vdW-DF2 predicts that tetragonal Rb2AsOF5 (space group I4mm) (biaxial ε∥ = +0.5%, (110) plane) has a theoretical energy gap of 2.4 eV.

DFT-r2SCAN predicts that HfRuSi (space group Pnma) has a theoretical energy gap of 0.0 eV.

DFT-PBEsol predicts that cubic InTlFr2Cl6 (space group Fm-3m) has a theoretical energy gap of 2.3 eV.

DFT-HSE06 gives rhombohedral Au3Rb2CsSb2 (space group R-3m) (cell parameters taken from CsRb2Au3As2) a theoretical energy gap of 1.4 eV.

HSE12 predicts that rhombohedral HgMg4STe4 (space group R3m) has a theoretical energy gap of 1.7 eV.

DFT (LDA) predicts that tetragonal Al4Co5Ge (space group P4/mmm) has a theoretical energy gap of 0.0 eV.

HISS predicts that rhombohedral SmLiS2 (space group R-3m) has a theoretical energy gap of 0.0 eV.

N12 predicts that rhombohedral Ga5PAsSb3 (space group R3m) (uniaxially strained by +1.5% along [11-20], zero transverse strain) has a theoretical energy gap of 0.0 eV.

DD-r2SCANH predicts that triclinic PdO2F2 (space group P-1) has a theoretical energy gap of 2.4 eV.

DFT-HSE06 predicts that Rb2AgBr3Cl (space group Amm2) has a theoretical energy gap of 0.0 eV.

GW (G0W0@HSE06) predicts that hexagonal CdO (space group P6_3/m) has a theoretical energy gap of 1.2 eV. In the lab, CdO (Fm-3m) shows an optical gap of 2.2 eV.

HSE12s predicts that rhombohedral Y2TeSe (space group R3m) has a theoretical energy gap of 0.0 eV.

PBE0 gives chalcopyrite MgSiAs2 (space group I-42d) a theoretical energy gap of 2.5 eV. Measurements on it find an optical gap of 1.83 eV (at an unstated temperature).

DFT-HSE06 predicts that Cu3Si (space group P4/mmm) (on the lattice of Ru3Si) has a theoretical energy gap of 0.0 eV.

BEEF-vdW predicts that tetragonal CuNiRu (space group P4mm) (cell parameters taken from CoNiCu) has a theoretical energy gap of 0.0 eV.

vdW-DF3-opt1 gives Zr3S2Se4 (space group R3) (at 0.5 GPa) a theoretical energy gap of 0.3 eV.

DFT-HSE06 predicts that RbKZnO2 (space group I4mm) has a theoretical energy gap of 3.3 eV.

GLLB-SC gives periclase (MgO) (uniaxially strained by +1.5% along [111]) a theoretical energy gap of 8.2 eV. In experiments on unstrained MgO (Fm-3m), the band gap is 7.8 eV (direct).

r2SCAN+rVV10 predicts that Ni2Ag2SnSb (space group P4mm) (on the lattice of Ag2Au2SnSb) has a theoretical energy gap of 0.0 eV.

HSE12s predicts that Al2AsBi (space group I-42d) has a theoretical energy gap of 1.4 eV.

DFT-r2SCAN gives rhombohedral CdCN2 (space group R-3m) a theoretical energy gap of 2.8 eV.

SOGGA gives AlN (space group F-43m) (+1.5% uniaxial strain along [111]) a theoretical energy gap of 3.0 eV. Measurements on unstrained AlN (zinc blende, F-43m) find a band gap of 5.34 eV (indirect).

HSEsol predicts that orthorhombic CoMo2Ti (space group Imm2) has a theoretical energy gap of 0.0 eV.

optB88-vdW predicts that monoclinic Pb4SrBaTe6 (space group C2/m) (uniaxially strained by -3.6% along [010], zero transverse strain) has a theoretical energy gap of 1.2 eV.